Calculated properties

Within HSE03, cubic CuK2SbCl6 (Fm-3m, #225) is found to have a calculated band-gap energy of 1.4 eV.

Within HSE06@PBE, monoclinic AuCsBr2Cl (Cm, #8) (remark: doubtful: the step to a band edge, which was taken from another method's bands, may not hold here) is found to have a calculated band-gap energy of 0.7 eV.

Within HSE06, trigonal SnGa2CdO6 (P-3m1, #164) (in the CdAl2SnO6 lattice) is found to have a calculated band-gap energy of 1.0 eV.

orthorhombic MnCd2SeTe2 (Imm2, #44) (-3% equibiaxial strain in (001), other strain components zero) was studied in HSE06, where its calculated band-gap energy equals 1.5 eV.

trigonal Al2GaN3 (P3m1, #156) was studied in PBEsol, where its calculated band-gap energy equals 3.0 eV. In the lab, Al2GaN3 (alloy, P63mc) shows a band gap of 4.87 eV (film, optical transmittance and reflectance).

Within PBE, rock-salt PbTe (Fm-3m) is found to have a calculated band-gap energy of 0.7 eV. Measurements on PbTe (Fm-3m) find a band gap of 0.3 eV (rock-salt).

tetragonal Zr2LaKO6 (I-42m, #121) was studied in optB88-vdW, where its calculated band-gap energy equals 3.8 eV.

cubic LiCs2SbI6 (Fm-3m, #225) (pressurized to 6 GPa) was studied in HSE06, where its calculated band-gap energy equals 1.9 eV.

tetragonal YAl5N6 (P4/mmm, #123) was studied in MS2, where its calculated band-gap energy equals 0.9 eV.

Within optB88-vdW, monoclinic WSnSe4 (P2/m, #10) (pressurized to 2 GPa) is found to have a calculated band-gap energy of 0.0 eV.

Within PBE0@PBE, monoclinic AlAuSSe (Cc, #9) is found to have a calculated band-gap energy of 2.8 eV.

tetragonal perovskite monostrontium ruthenate (I4/mcm, #140) was studied in AM05, where its calculated band-gap energy equals 0.0 eV. Measurements on SrRuO3 (Pnma) find a band gap of 0 eV (a metal, no gap).

tetragonal ordered Zr0.75Hf0.25O2 (P-4m2, #115) ((001) in-plane biaxial strain of +0.75%) was studied in HSE06@PBE, where its calculated band-gap energy equals 6.0 eV.

trigonal Sc2Ge2Te5 (P-3m1, #164) was studied in rev-vdW-DF2, where its calculated band-gap energy equals 0.6 eV.

rutile-type zirconium oxide was studied in HSE06, where its calculated band-gap energy equals 5.2 eV. As measured, ZrO2 (phase not stated) has a band gap of 5.8 eV (gate oxide).

Within HSE06@PBE, zinc-blende cadmium(II) selenide is found to have a calculated band-gap energy of 1.4 eV. When CdSe (F-43m) is measured, the band gap is 1.7 eV (zincblende, 300 K).

rhombohedral Ti3La4O12 (R-3, #148) was studied in SCAN, where its calculated band-gap energy equals 3.4 eV. Experiment gives it an optical gap of 3.9 eV (at an unstated temperature, from a diffuse-reflectance Tauc plot, on a powder).

trigonal ordered In0.5Ga0.5Se (P-3m1, #164) was studied in r2SCAN+rVV10, where its calculated band-gap energy equals 0.9 eV.

Within AM05, orthorhombic SnAgPtSb (Pmn21, #31) is found to have a calculated band-gap energy of 0.0 eV.

Within HSEsol, a 2D form of tungsten disulphide is found to have a calculated band-gap energy of 2.3 eV.

AlB3N4 (P-6m2) was studied in HSE06, where its calculated band-gap energy equals 3.8 eV.

V2GaO4 (Fd-3m) (+2% biaxial strain in the (110) plane, other dimensions held) was studied in AM05, where its calculated band-gap energy equals 0.0 eV.

Within PBEsol, Nb4As3P (C2) is found to have a calculated band-gap energy of 0.0 eV.

Within GFN1-xTB (tight binding), hexagonal TiWS2Se2 (P-6m2, #187) (remark: doubtful: so small a gap may close between the k-points) is found to have a calculated band-gap energy of 0.1 eV.

InGaAlP3 (P3m1) (on the lattice of InGaAlAs3) was studied in PBEsol, where its calculated band-gap energy equals 0.6 eV.

Within PBEsol, Au3In2Ag (C2/m) (at 6 GPa) is found to have a calculated band-gap energy of 0.0 eV.

Within HSE06@PBE, monoclinic hafnium dioxide (C2/m, #12) ((100) in-plane biaxial strain of +0.8%) is found to have a calculated band-gap energy of 6.7 eV. Measurements on HfO2 (phase not stated) find a band gap of 5.6 eV (approximate, gate dielectric).

Within HSE03, a 2D form of Mn2AsPSe6 is found to have a calculated band-gap energy of 0.0 eV.

A 2D form of InSbSeTe2 was studied in PBEsol, where its calculated band-gap energy equals 0.5 eV.

cubic carbon (Fd-3m, #227) was studied in GW (G0W0 from PBE), where its calculated band-gap energy equals 5.6 eV. Experimentally, it has a band gap of 5.5 eV (diamond, 300 K).

Within PBE, tetragonal chromium monoboride is found to have a calculated band-gap energy of 0.0 eV. In experiments on CrB (orthorhombic, Bf type, Cmcm), the band gap is 0 eV (metallic, no gap).

rhombohedral Zr3Si3N8 (R3, #146) was studied in PBE, where its calculated band-gap energy equals 2.5 eV.